Simulation summary

Experimentally, PtCo (L1_0, P4/mmm) has a saturation moment per atom of 0.95 μB (sample only partially ordered, neutron diffraction). LDA predicts that PtCo (space group Pm3̄m, No. 221) has a magnetic moment of 1.05 μ_B/atom.
rSCAN predicts that ordered MgGe₀.₅Si₀.₅N₂ (space group Pc, No. 7) (+2% strain along [100], no Poisson relaxation) has a hole effective mass mh* harmonically averaged over directions of 1.605 m_0.
PBEsol predicts that VCaS₃ (space group P4mm, No. 99) (ferromagnetically ordered) has a largest local magnetic moment (spin contribution) of 0.957 Bohr magnetons.
rev-vdW-DF2 gives ordered GeS₀.₅Se₀.₅ (space group Pmn2₁, No. 31) a unit-cell edge length a of 3.785 Å, a lattice parameter b of 21.62 Å, a c-axis lattice parameter of 4.366 Å, a D_calc of 4.766 g/cc, an average nearest-neighbor distance of 2.501 Å and a shortest bond length from Ge to its first coordination sphere of 2.442 Å.
LDA gives VBC (space group P6̄m2, No. 187) ((112̄0) plane strained biaxially by +2.4%) a unit-cell edge length a of 2.789 Å, a c-axis lattice parameter of 3.415 Å, a D_calc of 5.441 g/cc, an average nearest-neighbor distance of 1.819 Å, a shortest bond length from B to its first coordination sphere of 1.589 Å and a maximum first-shell bond length around boron of 1.603 Å.
When TaC (Fm-3m) is measured, the formation enthalpy is -144.1 kJ/mol, or -0.7467 eV/atom (compiled thermochemical value). WC gives TaC (space group P6₃mc, No. 186) (remark: doubtful: it includes the strain energy of another functional's geometry) an E_f of -0.11 eV/atom.
PBE predicts that FeCa₂SbO₆ (space group P2₁/m, No. 11) (remark: not the ground state) has a magnetic moment of 0.47 μ_B/atom.
SevenNet-l3i5 (machine-learned potential) predicts that Bi₂PrO₄I (space group P4/mmm, No. 123) (-0.5% [100] uniaxial strain) has a ΔE vs. the undeformed cell of 0.162 meV per atom and a stress along the uniaxial loading direction (positive for tension) of -0.524 GPa.
r²SCAN+D3(BJ) gives BiLiMg (space group F4̄3m, No. 216) a ν (Hill average) of 0.287, a longitudinal wave velocity of the polycrystalline aggregate of 3.308 km s⁻¹, a polycrystalline shear wave velocity of 1.808 km s⁻¹ and a Debye characteristic temperature from elastic data of 213.5 K.
PBEsol predicts that AlAgCoRu (space group F4̄3m, No. 216) has an average volume per atom of 13.6 Å³ per atom.
PBE predicts that TiNbSi₄ (space group F222, No. 22) (under 2.5 GPa pressure) has an average volume per atom of 14.2 Å³ per atom.
PBEsol predicts that K2CaSiO4 (space group I-42m) has an E_f of -2.39 eV/atom.
HSE06 gives ordered Na₀.₅Li₀.₅Te (space group P6₃/mmc, No. 194) a calculated smallest valence-to-conduction band gap at the same k-point of 0.621 eV.
PBE predicts that Ga₄Co₄La₃ (space group Immm, No. 71) has a magnetic moment of 0.35 μ_B/atom.
AM05 gives LaTeCl (space group P4/nmm, No. 129) (-2.4% [110] uniaxial strain) a hole effective mass mh* harmonically averaged over directions of 0.502 m_0.
LDA gives TiV3O8 (space group P2/m) (at 15 GPa) a density of states within about 0.4 eV of the Fermi energy of 0.556 states/eV per atom, a spin polarisation in the vicinity of the Fermi level of 45.49 % and a largest local magnetic moment (spin contribution) of 0.786 Bohr magnetons.
PW91 gives Zr5TaC4 (space group P3m1) (at 4.5 GPa) a density of states within about 0.2 eV of the Fermi energy of 0.514 states/eV per atom.
r2SCAN predicts that ScMg₄Ca (space group F4̄3m, No. 216) has an E_f of -0.03 eV/atom.
PBE predicts that ordered LiTa₀.₅Nb₀.₅O₃ (space group R3̄, No. 148) has a hole effective mass mh* harmonically averaged over directions of 1.849 m_0, an arithmetic mean of the Voigt and Reuss shear moduli of 98.53 GPa, a modulus of elasticity (Hill average) of 240.5 GPa, a c11 of 264.5 GPa and a c12 of 50.40 GPa.
Experiment gives unstrained CsSnCl1.5Br1.5 (alloy, Pm-3m) a band gap of 2.26 eV (diffuse reflectance). HSE06 predicts that Cs2Sn2Cl3Br3 (space group Pmm2) (+2.4% biaxial strain in the (001) plane, other dimensions held) has a calculated band-gap energy of 1.71 eV.
LDA gives a two-dimensional (2D) nanosheet of ordered MoSSe₀.₅Te₀.₅ (remark: doubtful) an electron affinity χ of 3.65 eV.
GFN1-xTB (tight binding) predicts that zinc-blende InP (space group F4̄3m, No. 216) (-1.5% [110] uniaxial strain) has a lowest zone-centre optic mode frequency (negative when imaginary) of 334.2 cm^-1.
HSE06 predicts that SnPd₃ (space group Pm3̄m, No. 221) (at the lattice parameters of Ti₃Sn) has a calculated band-gap energy of 0.00 eV.
r2SCAN predicts that SnBaF₆ (space group R3̄, No. 148) has an average volume per atom of 14.5 Å³ per atom.